Simulation summary

## ordered IrAsTe0.25S0.75 (R3, #146)
DFT (PBEsol) results
incompressibility: 178 GPa

## In2B3AsSb4 (R3m)
PET-OMat-S (machine-learned potential) results
incompressibility: 63 GPa

## CuLaP (P63/mmc, #194), with the lattice vectors of LaPdP
DFT (PBEsol) results
incompressibility: 79 GPa

## YbTlBr3 (Pm-3m, #221)
HSE06 hybrid DFT results
incompressibility: 24 GPa

## Co4HfGe6 (I-42m, #121)
MACE-MPA-0 (machine-learned potential) results
incompressibility: 146 GPa

## YMgNO (Pca21, #29), with the lattice vectors of MgLaNO
SevenNet-0 (machine-learned potential) results
incompressibility: 51 GPa

## Ni4PtCo2Mn (P4/mmm, #123)
r2SCAN meta-GGA results
incompressibility: 198 GPa

## Al4ZnAs4S (R3m, #160)
r2SCAN meta-GGA results
incompressibility: 75 GPa

## NbSi2 (Cmcm, #63)
HSE06 hybrid DFT results
incompressibility: 171 GPa
lab value: NbSi2 (P6222): bulk modulus 191.5 GPa (single crystal, resonant ultrasound spectroscopy)

## CuNb4Te8 (F-43m, #216), with the lattice vectors of V4CuTe8
r2SCAN meta-GGA results
incompressibility: 77 GPa

## CaZn (Pnma)
r2SCAN meta-GGA results
incompressibility: 34 GPa

## SrAg3Al2 (P6/mmm)
MACE-MPA-0 (machine-learned potential) results
incompressibility: 54 GPa

## Hf2Al2BaO8 (P-3, #147)
SevenNet-l3i5 (machine-learned potential) results
incompressibility: 63 GPa

## ordered La4YSbSe0.5S1.5 (C2/m, #12)
PET-OMat-S (machine-learned potential) results
incompressibility: 49 GPa

## HfAl2ZnN4 (I-42m, #121)
PET-MAD-S 1.6 (machine-learned potential) results
incompressibility: 178 GPa

## NaO2Br (C2/c, #15), with the lattice vectors of NaO2Cl
DFT (PBEsol) results
incompressibility: 32 GPa

## CaNaSbCl6 (P312, #149)
PET-OMat-S (machine-learned potential) results
incompressibility: 16 GPa

## MoZr2Li (P4/mmm, #123)
PET-OMat-S (machine-learned potential) results
incompressibility: 58 GPa

## MnKAs (P4/nmm, #129), at a pressure of 4.5 GPa
PET-OMat-S (machine-learned potential) results
remark: doubtful: it relaxed to a cell whose proportions differ from the given one's by over 8%
incompressibility: 49 GPa

## Pd3AuY2 (P4mm, #99)
r2SCAN meta-GGA results
incompressibility: 108 GPa

## CsHgSbCl6 (P312)
DFT (PBEsol) results
incompressibility: 14 GPa

## Ti6C5N (C2/m)
SevenNet-0 (machine-learned potential) results
incompressibility: 274 GPa

## InLi2RhLa4 (R-3m, #166)
MACE-MPA-0 (machine-learned potential) results
incompressibility: 33 GPa

## AgNiNb6 (Pm-3, #200)
SevenNet-l3i5 (machine-learned potential) results
incompressibility: 183 GPa